DFT results

## orthorhombic Ba3Au2Sn3 (space group Cmcm)
r2SCAN meta-GGA results
plasma frequency: 2.05 eV
rms Fermi velocity: 2.69 ×10⁵ m/s
resistivity times mean free path: 36.3 ×10⁻¹⁶ Ω m²
lowest plasma frequency: 1.37 eV
highest plasma frequency: 2.79 eV
resistivity times mean free path along best axis: 22.5 ×10⁻¹⁶ Ω m²

## orthorhombic TaRuSi (space group Pnma)
r2SCAN meta-GGA results
interband ε2 (3 eV): 16
interband ε2 (5 eV): 9.8

## Sc2Ir5GaSi2 (space group P4/mbm)
r2SCAN meta-GGA results
resistivity times mean free path along worst axis: 72.4 ×10⁻¹⁶ Ω m²

## monoclinic C16H12O5Zn (space group P2/c)
r²SCAN+rVV10 results
gap slope with pressure: -182 meV/GPa
theoretical gap slope with log volume: 3.10 eV
theoretical least direct gap slope with log volume: 1.86 eV
hydrostatic bulk modulus: 17.1 GPa

## Ni4Pd5Ag (space group P4/mmm)
r2SCAN meta-GGA results
energy of formation: 0.02 eV per atom

## YbPd (space group Pm-3m)
r2SCAN meta-GGA results
energy of formation: -0.83 eV per atom
lab value: formation enthalpy -132 kJ/mol (Knudsen effusion mass loss and mass spectrometry)

## Sc3Ni4Ge2Si2 (space group Immm)
r2SCAN meta-GGA results
electrons per atom (filled shells, Ge 4p): 3.2
band centre from the Fermi level (filled shells, Ge 4p): -2.95 eV
electrons per atom (filled shells, Si 3p): 3.2
band centre from the Fermi level (filled shells, Si 3p): -3.73 eV

## rhombohedral Y2PtAl6Ge4 (space group R-3m)
r2SCAN meta-GGA results
interband ε2 (0.5 eV): 12
interband ε2 (0.75 eV): 13
interband ε2 (1 eV): 19
interband ε2 (1.25 eV): 15
interband ε2 (1.5 eV): 15
interband ε2 (2 eV): 26

## rhombohedral Ba4YRe2O12 (space group R-3m)
r2SCAN meta-GGA results
electrons per atom (filled shells, Ba 5p): 5.9
band centre from the Fermi level (filled shells, Ba 5p): -13.22 eV
electrons per atom (filled shells, Y 4d): 1.3
band centre from the Fermi level (filled shells, Y 4d): -4.80 eV
electrons per atom (filled shells, Re 5d): 3.9
band centre from the Fermi level (filled shells, Re 5d): -7.04 eV

## orthorhombic BiMnO3
r²SCAN+U results
elastic constant (C11): 220 GPa
elastic constant (C12): 132 GPa
elastic constant (C13): 88.5 GPa
elastic constant (C22): 246 GPa
elastic constant (C23): 124 GPa
elastic constant (C33): 213 GPa

## Mg5Pt3 (space group I4/mcm)
r2SCAN meta-GGA results
interband ε2 (3 eV): 9.8
interband ε2 (5 eV): 4.5

## monoclinic FrTl5Cl6 (space group C2/m)
r²SCAN+rVV10 results
electrons per atom (filled shells, Tl 6s): 1.9
band centre from the valence band top (filled shells, Tl 6s): -3.44 eV
electrons per atom (filled shells, Tl 6p): 0.8
electrons per atom (filled shells, Cl 3p): 5.5
band centre from the valence band top (filled shells, Cl 3p): -1.96 eV

## monoclinic Ni2Si(P2O7)2 (space group C2/c)
r²SCAN+U results
distance to the next valence band of its spin: 0.03 eV

## trigonal NaMgMoF6 (space group P-31c)
HSE06 hybrid DFT results
theoretical least direct gap: 5.08 eV

## orthorhombic Ca2Ag4In3 (space group Cmce)
r2SCAN meta-GGA results
interband ε2 (3 eV): 5.6
interband ε2 (5 eV): 4.4

## Sr6RhAg (space group P-31c)
r2SCAN meta-GGA results
resistivity times mean free path along worst axis: 58.3 ×10⁻¹⁶ Ω m²